First-principles data

W4Ag3 in Fmm2, orthorhombic, -1.5% uniaxial strain along [001] by SevenNet-l3i5 (machine-learned potential) => atomic volume 16.7 Å³ per atom
CdZnTe2 in Pmn2_1, orthorhombic, -1% biaxial strain in the (001) plane by MACE-MPA-0 (machine-learned potential) => atomic volume 32.7 Å³ per atom
TiNbSiGe in Pmmm, orthorhombic, +1% uniaxial strain along [001] by PET-OMat-S (machine-learned potential) => atomic volume 16.2 Å³ per atom
MgHgS2 in P-4m2 by PBEsol+D3(BJ) => atomic volume 23.3 Å³ per atom
SrHfO3 in R3m, rhombohedral by SCAN => atomic volume 13.9 Å³ per atom
ZrTiC2 in P4/mmm, tetragonal by PBE => atomic volume 11.7 Å³ per atom
BiSb in P2/m, monoclinic by PBE+D4 => atomic volume 32.4 Å³ per atom
Sc2GaP3 in P-6m2 by r²SCAN => atomic volume 18.6 Å³ per atom
PbGeS2 in Pmc2_1, orthorhombic, -0.5% uniaxial strain along [100] by optB88-vdW => atomic volume 24.9 Å³ per atom
Ti3V2CN4 in R3m by GFN1-xTB (tight binding) => atomic volume 8.6 Å³ per atom
EuZn5Ga in P6_3/mmc, hexagonal by PBE+U => atomic volume 18.3 Å³ per atom
Cd2ZnTe3 in Cm, monoclinic by BLYP+D3 => atomic volume 33.8 Å³ per atom
Ho3Sc3MnP4 in P6_3mc, hexagonal by PBE => atomic volume 19.6 Å³ per atom
Ge6SSe2Te3 in C2/m, monoclinic, at 1.5 GPa by PBE => atomic volume 23.8 Å³ per atom
MoTaN2 in P-6m2 by PET-MAD-S 1.6 (machine-learned potential) => atomic volume 10.4 Å³ per atom
GaBN2 in Pmm2, orthorhombic by MACE-MPA-0+D3(BJ) (machine-learned potential) => atomic volume 12.1 Å³ per atom
wurtzite GaAs in P6_3mc, hexagonal by PBEsol+D3(BJ) => atomic volume 22.0 Å³ per atom [experiment: GaAs (F-43m): volume = 22.59 Å³/atom (diffraction)]
t-PtBi2 by PET-MAD-S 1.6 (machine-learned potential) => atomic volume 26.6 Å³ per atom [experiment: PtBi2 (Pa-3): volume = 25.08 Å³/atom (diffraction)]
Sb4SeTe5 in Cm, monoclinic, at 8 GPa by PET-OMat-S+D3(BJ) (machine-learned potential) => atomic volume 25.6 Å³ per atom
WMoO6 in P4cc, tetragonal, -1% biaxial strain in the (100) plane by PBEsol => atomic volume 13.2 Å³ per atom
Al2SeS in Pmn2_1, orthorhombic, -0.8% uniaxial strain along [100] by PBE => atomic volume 25.3 Å³ per atom
MgZn3O4 in Pm, monoclinic by MACE-MPA-0 (machine-learned potential) => atomic volume 12.3 Å³ per atom
TiTaN2 in R-3m, rhombohedral by PET-OMAD-S (machine-learned potential) => atomic volume 9.9 Å³ per atom
BaGdCl5 in C2/c, monoclinic by PBE+U => atomic volume 26.8 Å³ per atom